Computed values

* orthorhombic palladium diselenide (Pbca): r2SCAN+D3 volume 21.9 Å3/atom [measured: volume = 21.20 Å³/atom (diffraction)]
* tetradymite-type Sb2Te2Se (R-3m): r2SCAN0 calculated direct band gap 1.16 eV [measured: band gap = 0.34 eV (296 K, optical transmission)]
* rock-salt SrSe (Fm-3m): HSE06 hybrid DFT zone-center TO phonon frequency 132 cm-1 [measured: zone-centre TO phonon = 141 cm⁻¹]
* cubic lanthanum sesquioxide: HSE06 hybrid DFT calculated electronic band gap 4.95 eV [measured: La2O3 (C-form, Ia-3): optical gap = 5.6 eV (film, onset of strong absorption, UV absorption edge)]
* spinel cadmium dichromium tetraoxide (Fd-3m), structure from r2SCAN with a Hubbard U correction: DFT (PBEsol) (remark: on the structure from r²SCAN+U, of the electrons alone, at long wavelengths) optical index n 2.56, optical anisotropy Δn 0.000
* defect chalcopyrite mercury indium selenide: AM05 volume 29.1 Å3/atom [measured: volume = 28.00 Å³/atom (diffraction)]
* Tl2Ba2CaCu2O8 (TBCCO-2212) (I4/mmm): r2SCAN0 spin magnetic moment of Cu 0.71 μB
* Cd4As2Br3 (Pa-3): r2SCAN meta-GGA unit-cell parameter a 12.745 Å [measured: a = 12.625 Å (150 K, diffraction)]
* Fe2(SeO3)3 (P63/m): r2SCAN meta-GGA unit-cell parameter a 7.925 Å, cell length c 7.360 Å [measured: a = 7.872, c = 7.326 Å (single crystal, single-crystal X-ray diffraction)]
* BaCuSeF (P4/nmm), based on the r2SCAN crystal structure: LC-ωPBE calculated electronic band gap 7.17 eV [measured: optical gap = 3.0 eV (at about 300 K)]
* hexagonal trisodium antimonide: revPBE calculated direct band gap 0.38 eV [measured: band gap = 1.1 eV (hexagonal, Na3As type, n-type)]
* Ba2B10O17 (P-1): BEEF-vdW unit-cell parameter a 6.812 Å, b lattice parameter 10.154 Å, cell length c 10.253 Å, α 75.70 degrees, lattice angle β 82.57 degrees, angle between the a and b axes 72.26 degrees
* rock-salt RbI (Fm-3m): rVV10 B0 13 GPa [measured: bulk modulus = 10.48 GPa (rocksalt, 298 K, isothermal, from compiled elastic constants)]
* RbSn2Br5 (I4/mcm): MS2 ΔEf -1.10 eV/atom
* topaz-OH (Al2SiO4(OH)2) (Pnma): optB88-vdW volume 8.3 Å3/atom
* 2H-tungsten(IV) selenide: vdW-DF2 (remark: without LO-TO splitting) highest-frequency Γ mode without LO–TO splitting 273 cm-1 [measured: highest zone-centre phonon = 310 cm⁻¹ (resonant Raman scattering)]
* α-iron tetraphosphide: r2SCAN0 unit-cell parameter a 4.617 Å, b lattice parameter 13.583 Å, cell length c 6.976 Å, lattice angle β 101.57 degrees
* NaCl-type ytterbium(II) sulfide: r2SCANh unit-cell parameter a 5.629 Å [measured: a = 5.68 Å]
* honeycomb sodium iridate: SCAN ΔEf -1.41 eV/atom
* AlN (aluminium nitride): DFT (PBE) ΔEf -1.38 eV/atom [measured: formation enthalpy = -76.1 kcal/mol (298 K, dissociation pressure)]
* anatase titanium(IV) oxide (I41/amd): HSEsol calculated electronic band gap 3.68 eV [measured: band gap = 3.15 eV (anatase)]
* B2 HfRh: r2SCAN+D3 volume 17.0 Å3/atom [measured: volume = 16.80 Å³/atom (diffraction)]
* CsCu2I3 (Cmcm): HSE06, corrected for spin-orbit coupling calculated electronic band gap 3.26 eV
* Na2ZnSn2S6 (Fdd2): r2SCAN meta-GGA calculated direct band gap 2.17 eV [measured: band gap = 2.71 eV (orthorhombic)]
* ReB4 (rhenium tetraboride) (P63/mmc): PBEsol, at 300 K with vibrations, on the crystal relaxed again in that volume 8.0 Å3/atom
* diamond (carbon): vdW-DF2 B0 400 GPa [measured: bulk modulus = 443 GPa (diamond, polycrystal, CVD diamond)]
* ferroselite (iron diselenide): LAK unit-cell parameter a 5.206 Å, b lattice parameter 6.289 Å, cell length c 3.940 Å [measured: a = 4.788, b = 5.778, c = 3.582 Å (198 K, diffraction, on the paper's own axes)]
* MnPd (Pm-3m): HSEsol (remark: in its own antiferromagnetic order) magnetic moment 0.00 Bohr magnetons per atom
* hexagonal CrH (P63/mmc): r2SCAN+D4 polycrystalline shear modulus G 102 GPa, polycrystalline Young's modulus E 222 GPa, polycrystalline Poisson's ratio ν 0.0853, elastic constant C11 217 GPa, elastic constant C12 7.9 GPa, elastic constant C13 37.8 GPa
* double perovskite barium nickel tungstate: DFT-LDA (remark: in its own antiferromagnetic order) magnetic moment 0.00 Bohr magnetons per atom
* Mn4Nb2O9 (P-3c1): r2SCAN0 (remark: in its own antiferromagnetic order) magnetic moment 0.00 Bohr magnetons per atom
* inverse spinel magnesium ferrite (Imma): HSE06 hybrid DFT (remark: the highest polar mode's) zone-center TO phonon frequency 691 cm-1